Calculated properties

LaIrZn in Pnma, no. 62 | r2SCAN | Fermi-level DOS projected onto La 5d orbitals (per eV per La atom) 0.58 | Fermi-level DOS projected onto La 4f orbitals (per eV per La atom) 0.078 | Fermi-level DOS projected onto Ir 5d orbitals (per eV per Ir atom) 0.27 | Fermi-level DOS projected onto Zn 3d orbitals (per eV per Zn atom) 0.008
Ba<sub>2</sub>PdAl<sub>4</sub>Si<sub>3</sub> in P-4m2, no. 115 | r2SCAN | unscreened free-electron (Drude) plasma energy 3.27 eV | lowest principal unscreened plasma frequency 1.39 eV | lowest plasmon frequency 12.62 eV | solar energy absorption of an opaque layer 43 % | visible light transmittance of a 10 nm film 26 % | spectral extent of optical hyperbolicity 0.00 eV
SrPdGe<sub>2</sub>Si in I4mm, no. 107 | r2SCAN | Fermi-level DOS projected onto Sr 4d orbitals (per eV per Sr atom) 0.20 | Fermi-level DOS projected onto Pd 4d orbitals (per eV per Pd atom) 0.21 | Fermi-level DOS projected onto Ge 4s orbitals (per eV per Ge atom) 0.054 | Fermi-level DOS projected onto Ge 4p orbitals (per eV per Ge atom) 0.37 | Fermi-level DOS projected onto Si 3p orbitals (per eV per Si atom) 0.30
Mg<sub>2</sub>RuGa<sub>6</sub> in P-3m1, no. 164 | r2SCAN | interband part of Im ε(ω) at a photon energy of 3 eV 22 | interband part of Im ε(ω) at a photon energy of 5 eV 8.1
C<sub>19</sub>H<sub>16</sub>ClNO in P-1, no. 2 | r2SCAN+rVV10 | N quadrupolar coupling constant C<sub>Q</sub> (absolute value) 4.38 MHz | highest N NQR frequency 3.40 MHz | V<sub>zz</sub> at the Cl nucleus 34.6 ×10²¹ V/m² | η<sub>Q</sub>(Cl) 0.10 | Cl quadrupolar coupling constant C<sub>Q</sub> (absolute value) 68.3 MHz | highest Cl NQR frequency 34.2 MHz
V<sub>2</sub>Cu<sub>3</sub>Sb<sub>4</sub> in P6<sub>3</sub>/mmc, no. 194 | r2SCAN | V–Sb nearest-neighbor distance 2.61 Å | shortest Cu–Cu bond length 2.65 Å | shortest V–V bond length 2.65 Å
C<sub>12</sub>H<sub>14</sub>CdCl<sub>4</sub>N<sub>2</sub> in P2<sub>1</sub>/c, no. 14 | r2SCAN+rVV10 | hole mass 10° off the c-axis 12 m_e | m* of holes at 10° from the normal to (100) 27 m_e | hole effective mass along b 45 m_e
Y<sub>2</sub>Pt<sub>9</sub>Cu in P4/mmm, no. 123 | r2SCAN | Fermi-level DOS projected onto Y 4d orbitals (per eV per Y atom) 0.36 | Fermi-level DOS projected onto Pt 5d orbitals (per eV per Pt atom) 0.88 | Fermi-level DOS projected onto Cu 3d orbitals (per eV per Cu atom) 0.47
YNiGe<sub>3</sub> in I4mm, no. 107 | r2SCAN | σ<sub>abs</sub>/V for a small spherical nanoparticle in water at λ = 400–700 nm 11 μm²/μm³ | σ<sub>abs</sub>/V for a small spherical nanoparticle in water at λ = 700–1350 nm 3.4 μm²/μm³
ScAgIn in P6<sub>3</sub>/mmc, no. 194 | r2SCAN | electron occupation of the 3d subshell per scandium atom 1.8 | centre of gravity of the occupied Sc 3d states with respect to the Fermi energy -1.57 eV | electron occupation of the 4d subshell per silver atom 9.7 | centre of gravity of the occupied Ag 4d states with respect to the Fermi energy -5.31 eV | electron occupation of the 5s subshell per indium atom 1.3 | centre of gravity of the occupied In 5s states with respect to the Fermi energy -5.99 eV
YAu<sub>4</sub>ZnAl<sub>2</sub> in R-3m, no. 166 | r2SCAN | σ<sub>abs</sub>/V for a small spherical nanoparticle in water at λ = 400–700 nm 20 μm²/μm³ | σ<sub>abs</sub>/V for a small spherical nanoparticle in water at λ = 700–1350 nm 2.9 μm²/μm³
Fe13Si2 in C2/m | r2SCAN | μ_Si -0.11 Bohr magnetons
K2VW3O12 in C2/m | r2SCAN+U shifted to the HSE06 gap | theoretical energy difference ΔE (absorption onset minus band gap) 0.13 eV | lowest photon energy with direct absorption coefficient α<sub>dir</sub> ≥ 10 μm⁻¹ 4.02 eV | direct absorption coefficient at 589 nm 0.00 per μm | theoretical maximum power conversion efficiency of a 0.5 μm thick solar cell from direct absorption 5.4 %
Hf<sub>2</sub>TiSe<sub>4</sub> in C2/m, no. 12 | r2SCAN | largest local spin moment inside an integration sphere 1.14 Bohr magnetons
LaCu<sub>2</sub>Al<sub>3</sub> in Cmcm, no. 63 | r2SCAN | DOS(E<sub>F</sub>) 0.31 per eV per atom
Ti<sub>4</sub>CO in I4<sub>1</sub>md, no. 109 | r2SCAN | average interband contribution to Im(ε) in the 800–2500 nm range 28
Mg<sub>6</sub>Bi<sub>2</sub>PN in Fm-3m, no. 225 | r2SCAN | V<sub>zz</sub> at the N nucleus 0.00 ×10²¹ V/m²
Ti<sub>4</sub>Nb<sub>3</sub>Sn in P4/mmm, no. 123 | r2SCAN | ħω_p 3.04 eV | rms Fermi velocity ⟨v_F²⟩^(1/2) 2.90 ×10⁵ m/s | product of electrical resistivity ρ and carrier mean free path λ 16.8 ×10⁻¹⁶ Ω m² | smallest principal plasma frequency 2.50 eV | maximum plasma energy ħω_p 3.27 eV | ρ × λ (best axis) 14.6 ×10⁻¹⁶ Ω m²
Y<sub>3</sub>Ag<sub>4</sub>Zn<sub>4</sub> in Immm, no. 71 | r2SCAN | spectral extent of optical hyperbolicity 0.00 eV | average interband contribution to Im(ε) in the 800–2500 nm range 38
Na<sub>2</sub>Sb<sub>4</sub>O<sub>7</sub> in C2/c, no. 15 | r2SCAN | average volume per atom 18.3 Å³/atom [experiment: volume = 17.61 Å³/atom (diffraction)]
Sc<sub>5</sub>Ga in Cm, no. 8 | r2SCAN | largest local spin moment inside an integration sphere 0.38 Bohr magnetons
Rb2CeNd2Se6 in C2/m | r2SCAN+rVV10 shifted to the HSE06 gap | refractive index along c* at a wavelength of 589 nm 2.28 | real part of the refractive index for E ∥ a at 589 nm 2.74 | refractive index n<sub>b</sub> at 589 nm 2.75
NaCe<sub>2</sub>Ag<sub>3</sub>S<sub>6</sub> in C2/m, no. 12 | r2SCAN | valence-band separation E<sub>v1</sub> − E<sub>v2</sub> 0.01 eV
Fe<sub>2</sub>RhPd<sub>2</sub>Pt in Pmc2<sub>1</sub>, no. 26 | r2SCAN | Fe–Rh nearest-neighbor distance 2.52 Å | Fe–Pt nearest-neighbor distance 2.57 Å | Fe–Pd nearest-neighbor distance 2.58 Å